Formula  Symmetry  System  Theory  Remark  Result  experimental value
Hf₃Ca₂O₈  C2/m  -  DFT-PBEsol  -  εs 15  -
Hg₂BeTe₃  P3m1  -  DFT (LDA)  -  computed gap between the highest occupied and lowest unoccupied levels 0.000 eV  -
FeRe₄Si₃  I4/mcm  -  DFT-r2SCAN  -  enthalpy of formation -0.2 eV per atom  -
(100)-oriented ZnNi₂La₂ surface  Immm  slab thickness = 6.5 Å  HSE12s+SOC  -  computed energy gap 0.0 eV  -
VLaO₄  P2₁/c  Hf_V, 1-in-4 replacement  DFT-HSE06  -  cell parameter a 6.870 Å; unit cell dimension b 7.315 Å; c 8.309 Å; doped-site bond distance d_avg, averaged over the 4 nearest neighbours 1.984 Å; change in cell volume per atom 3.439 %  -
Ti2TaNb8  C2/m  -  PET-OMat-S (machine-learned potential)  -  cell volume per atom 18 Å3/atom  -
CuPd₂La₂  C2/m  Mn_Cu, 1-in-6 replacement  DFT-PBEsol  -  energy of substitution 0.8 eV  -
CdPbSTe  Pmm2  neutral V_S (next to 2 Cd and 4 Pb), cell size N_atoms = 32  r2SCAN+rVV10  -  mean radial shift ⟨Δr⟩ of the defect's first neighbours (negative if inward) 0.062 Å; greatest distance moved by any host atom 0.186 Å  -
Ba2SiO4  P21/m  B substituting for Si, 1 in 8  DFT-HSE06  -  computed max. energy gap near EF 3.600 eV; computed gap between the highest occupied and lowest unoccupied levels 1.889 eV; total magnetic moment per cell 1 μB; maximum atom-resolved spin moment 0.568 μB  -
Cu₂Ni₃Co  -  (0001)-oriented slab, t ≈ 12 Å, outermost Ni atoms replaced with Pt  DFT-PBEsol  -  density of states N(E) averaged over approximately EF ± 0.2 eV 0.920 states/eV per atom; maximum atom-resolved spin moment 1.756 μB  -
(112̄0)-oriented SnPbO₃ surface  R3̄  slab thickness = 8.2 Å  DFT-HSE06  -  computed minimum direct band gap 4.163 eV  bulk SnPbO3 (Fd-3m): band gap = 2.8 eV (powder, UV-vis diffuse reflectance)
InRh₂Zr₂  P4/mbm  -  optB88-vdW  doubtful: it includes the strain energy of another functional's geometry  enthalpy of formation -0.7 eV per atom  -